rutile tin(IV) oxide [P42/mnm] / DFT (LDA) / computed band gap 0.7 eV [measured: band gap = 3.5 eV (rutile)]
Ga3P2As [Imm2], (010) surface, 11.7 Å film / DFT-PBEsol / computed band gap 0.8 eV
rhombohedral BiSbSe2Te [R3m], sheet, 1 layer / DFT-HSE06 / computed band gap 1.3 eV [measured: bulk BiSbSe2Te (alloy, R-3m): band gap = 0.16 eV (300 K, onset of infrared transmittance)]
tetragonal MgZnO2(101) slab [I41/amd], 7.7 Å film / PBE0@PBE / computed band gap 3.8 eV [measured: Mg0.5Zn0.5O (alloy): band gap = 4.5 eV (film, metastable solid solution)]